AlInGa2S6 (No. 146), +3% uniaxial strain along [11-20], other dimensions held; SevenNet-l3i5+D3(BJ) (machine-learned potential); strain energy Es: 7.031 meV/atom; uniaxial stress (tension positive): 3.801 GPa
BaAl2HfO6 (No. 121); PBE0@PBE; calculated direct band gap: 5.859 eV
NbReS2Se2 (No. 156); DFT (LDA); electronic density of states near the Fermi level (within about 0.2 eV): 0.716 states/eV per atom
rutile nickel fluoride (No. 136), +0.8% uniaxial strain along [110]; PBEsol+U; highest spin moment of any atom: 1.823 μB; vs measured: unstrained NiF2 (rutile, P42/mnm): ordered moment 2 μB (for Ni)
HfSiC2 (No. 156); DFT-PBE; G_VRH: 48.52 GPa; E_Hill: 132.5 GPa; C11: 284.2 GPa; C12: 92.63 GPa; C13: 98.54 GPa
InSc3N4 (No. 123); DFT-PBEsol; calculated direct band gap: 0.293 eV
AuGaTe2 (P-6m2); DFT (LDA); atomic volume: 31 Å³/atom
HfSiO4 (hafnium silicate) (No. 113); DFT-PBE; low-frequency dielectric constant: 36; vs measured: HfSiO4 (amorphous): static permittivity 11
TiO2 (titanium dioxide) (No. 154), +1.2% biaxial strain in the (11-20) plane; GFN1-xTB (tight binding); atomic volume: 17 Å³/atom; vs measured: unstrained TiO2 (P42/mnm): volume 10.41 Å³/atom (diffraction)
Sr3NiIrO6 (No. 167); DFT-PBEsol; atomic volume: 13 Å³/atom
CuPt-ordered GaAlAs2 (R3m), +0.75% uniaxial strain along [0001]; DFT-PBEsol (remark: without LO-TO splitting); maximum zone-center phonon frequency (no LO-TO splitting): 354 1/cm
WSiC2 (No. 115); PET-MAD-S 1.6 (machine-learned potential); K0: 223 GPa
heterosite iron phosphate; DFT (r2SCAN) (remark: not the ground state); atomic volume: 11 Å³/atom; vs measured: volume 11.32 Å³/atom (diffraction)
MgSnAs2 (No. 160); r2SCAN+D3(BJ) (remark: doubtful); electronic density of states near the Fermi level (within about 0.2 eV): 0.033 states/eV per atom
InN (indium nitride) (No. 194); PET-OMAD-S (machine-learned potential); atomic volume: 13 Å³/atom; vs measured: InN (P63mc): volume 15.39 Å³/atom (diffraction)
Sc4AlN5 (No. 12); DFT-PBE (remark: doubtful: the gap is so narrow that the bands may be inverted); conduction-band effective mass: 0.26 mₑ
Ba2SbI (P4/mmm); PET-MAD-S 1.6 (machine-learned potential); atomic volume: 44 Å³/atom
H2ZrWO6 (R-3); DFT-PBEsol; atomic volume: 9 Å³/atom
Ru3Rh (No. 221), +1% biaxial strain in the (110) plane; DFT-PBEsol; lowest zone-centre optic mode frequency (negative when imaginary): 105.7 1/cm
Pb2CGe (No. 31); DFT (LDA); ΔEf: 0.9 eV atom⁻¹
SnSi2CGe2 (No. 156), +1% biaxial strain in the (0001) plane; DFT (r2SCAN); strain energy Es: 2.709 meV/atom; direction-averaged in-plane stress σip (positive for tension): 2.186 GPa
rock-salt SnS (Fm-3m); DFT-PBE; longitudinal wave velocity of the polycrystalline aggregate: 4.387 km s⁻¹; transverse acoustic velocity vT in polycrystalline form: 2.500 km s⁻¹; Debye temperature ΘD from the average sound velocity: 283.5 K; vs measured: SnS (Pnma): longitudinal speed of sound 3715 m/s (ultrasonic pulse echo), transverse speed of sound 1701 m/s, or 1.701 km/s (ultrasonic pulse echo), Debye temperature 190 K (effective lattice temperature seen by Sn, high-temperature region, 119Sn Mössbauer recoil-free fraction)
NiGe (nickel germanide) (No. 216); MACE-MPA-0 (machine-learned potential); ΔEf: 0.3 eV atom⁻¹
ThCr2Si2-type LaCo2P2; DFT-PBE; electronic density of states near the Fermi level (within about 0.2 eV): 0.708 states/eV per atom; near-EF spin polarization: 35.08 %; highest spin moment of any atom: 0.448 μB; direction-averaged ωp: 3.860 eV; basal-plane Drude plasma energy ħω_p: 3.841 eV; c-axis Drude plasma frequency: 3.897 eV; vs measured: ordered moment 0.4 μB (tetragonal, for Co)
BaSi (barium monosilicide) (No. 63), -1.5% biaxial strain in the (001) plane; DFT-PBEsol; lattice constant a: 4.905 Å; cell parameter along the b axis: 11.78 Å; c lattice constant: 4.117 Å; mass density: 4.617 g/cm^3; mean nearest-neighbour distance: 2.912 Å; minimum first-shell distance around Ba: 3.354 Å; vs measured: BaSi (Cmcm): a = 5.028, b = 11.929, c = 4.131 Å (diffraction, on the paper's own axes); unstrained BaSi (Cmcm): density 4.433 g/cm³ (X-ray)
MoS2 (molybdenum disulfide), freestanding sheet, +4.5% biaxial strain in its plane; revTPSS; electron affinity χ: 4.9 eV
VMnAg5 (Cm), +1.12% shear strain between [010] and [001]; DFT-PBE (remark: not the ground state); electronic density of states near the Fermi level (within about 0.2 eV): 0.752 states/eV per atom; near-EF spin polarization: 48.59 %; highest spin moment of any atom: 4.117 μB
Dy2Hf2O7 (Fd-3m), +1% uniaxial strain along [110]; DFT-PBEsol; mass density: 9.339 g/cm^3; mean nearest-neighbour distance: 2.108 Å; minimum first-shell distance around O: 2.048 Å; longest O–X distance (X = first-shell neighbor): 2.261 Å; average strain perpendicular to the loading direction: -0.329 %
TiMo3N4 (No. 187), +1.6% uniaxial strain along [11-20], other dimensions held; DFT-PBEsol; electronic density of states near the Fermi level (within about 0.2 eV): 0.454 states/eV per atom; strain energy Es: 4.446 meV/atom; uniaxial stress (tension positive): 9.225 GPa
Ti (titanium) (No. 225); DFT-PBE; C44: 57.06 GPa
SnGeS3Se (No. 46), +1.5% biaxial strain in the (001) plane; PET-OMAD-S (machine-learned potential); strain energy Es: 2.656 meV/atom; direction-averaged in-plane stress σip (positive for tension): 1.247 GPa
KInS2 (No. 166); MACE-MPA-0 (machine-learned potential); atomic volume: 25 Å³/atom; vs measured: KInS2 (C2/c): volume 27.91 Å³/atom (diffraction)